{"compound": "SnPtS4", "space_group": "P2/m, no. 10", "system": "2D sheet, N = 2 layers", "method": "DFT-LDA", "VBM depth below vacuum [eV]": 6.1}
{"compound": "magnesium orthosilicate", "space_group": "Pbam, no. 55", "system": "(010) face, 4.4 Å thick film", "method": "GGA-PBEsol", "VBM depth below vacuum [eV]": 5.2}
{"compound": "In3P2As", "space_group": "I-4m2, no. 119", "system": "(100) face, 4.2 Å thick film", "method": "HSE06@PBE", "VBM depth below vacuum [eV]": 5.6}
{"compound": "ordered Ge0.5Si0.5O2", "space_group": "P-421m, no. 113", "system": "(100) face, 8.7 Å thick film", "method": "GGA-PBE", "VBM depth below vacuum [eV]": 8.4}
{"compound": "zinc-blende gallium phosphide", "space_group": "F-43m, no. 216", "system": "(110) face, 9.6 Å thick film", "method": "MS2", "VBM depth below vacuum [eV]": 5.6, "measured": "ionisation energy = 6.01 eV ((110) face)"}
{"compound": "6H-zinc sulfide", "system": "(10-10) face, 11.1 Å thick film", "method": "HSE06@PBE", "VBM depth below vacuum [eV]": 5.9, "measured": "ZnS (phase not stated): ionisation energy = 7.6 eV"}
{"compound": "rock-salt rubidium hydride", "system": "(110) face, 12.6 Å thick film", "method": "HSE06@PBE", "VBM depth below vacuum [eV]": 3.9}
{"compound": "β-Li2SO4", "space_group": "P21/c", "system": "(100) surface, 8.1 Å film", "method": "HSE06@PBE", "VBM depth below vacuum [eV]": 8.5}
{"compound": "ordered Hf0.5Zr0.5S2", "space_group": "C2/m, no. 12", "system": "2D sheet, N = 3 layers", "method": "r2SCAN+rVV10", "VBM depth below vacuum [eV]": 6.7}
{"compound": "sodium bismuth sulfide", "space_group": "Fdd2, no. 43", "system": "(100) face, 10.2 Å thick film", "method": "PBE+D3(BJ)", "VBM depth below vacuum [eV]": 4.9}
{"compound": "tungstenite (tungsten disulfide)", "space_group": "P63/mmc, no. 194", "system": "2D sheet, layer number N = 1", "method": "DFT-LDA", "VBM depth below vacuum [eV]": 6.0, "measured": "WS2 (R3m): ionisation energy = 5.74 eV (film, 1 layer)"}
{"compound": "WMo2S6", "system": "2D sheet", "method": "HSE", "VBM depth below vacuum [eV]": 6.3}
{"compound": "ordered Ge0.5SiSn0.5C", "space_group": "Cm, no. 8", "system": "(010) face, 6.9 Å thick film", "method": "PBEsol+D3", "VBM depth below vacuum [eV]": 4.8}
{"compound": "3R-MoSSe", "space_group": "R3m", "system": "sheet, 3 layers", "method": "PBE+D3(BJ)", "remark": "doubtful", "VBM depth below vacuum [eV]": 5.8}
{"compound": "low cristobalite (silica)", "system": "(001) face, 8.9 Å thick film", "method": "GGA-PBEsol", "VBM depth below vacuum [eV]": 7.8, "measured": "SiO2 (amorphous): ionisation energy = 9.4 eV"}
{"compound": "YScInN3", "space_group": "P3m1, no. 156", "system": "(11-20) face, 10.1 Å thick film", "method": "HSE", "VBM depth below vacuum [eV]": 4.2}
{"compound": "SnSSe", "space_group": "P63mc", "system": "sheet, 3 layers", "method": "PBE+D3(BJ)", "remark": "doubtful", "VBM depth below vacuum [eV]": 6.4}
{"compound": "ordered TaAs0.5P0.5", "space_group": "Imm2, no. 44", "system": "(010) face, 3.4 Å thick film", "method": "GGA-PBE", "VBM depth below vacuum [eV]": 4.8}
{"compound": "chalcopyrite silver aluminum sulfide", "space_group": "I-42d, no. 122", "system": "(110) face, 6.0 Å thick film", "method": "PW91", "VBM depth below vacuum [eV]": 6.2}
{"compound": "ordered InBr0.5I0.5", "space_group": "Amm2, no. 38", "system": "(010) face, 9.3 Å thick film", "method": "r2SCAN+rVV10", "VBM depth below vacuum [eV]": 5.1}
{"compound": "ordered BiSbS1.5Te1.5", "system": "titanium incorporated on the antimony sublattice (Ti_Sb) (6-fold site) in a sheet, sublattice concentration 1/4", "method": "GGA-PBE", "remark": "doubtful", "VBM depth below vacuum [eV]": 5.0}
{"compound": "SrZn2AsSb", "space_group": "P3m1, no. 156", "system": "(11-20) face, 4.3 Å thick film", "method": "GGA-PBEsol", "VBM depth below vacuum [eV]": 4.3}
{"compound": "ordered Hf0.75Ti0.25S2", "space_group": "P-3m1, no. 164", "system": "2D sheet, N = 3 layers", "method": "r²SCAN", "VBM depth below vacuum [eV]": 6.5}
{"compound": "ScBiSb2Te6", "system": "2D sheet", "method": "r2SCAN+rVV10", "remark": "doubtful", "VBM depth below vacuum [eV]": 5.7}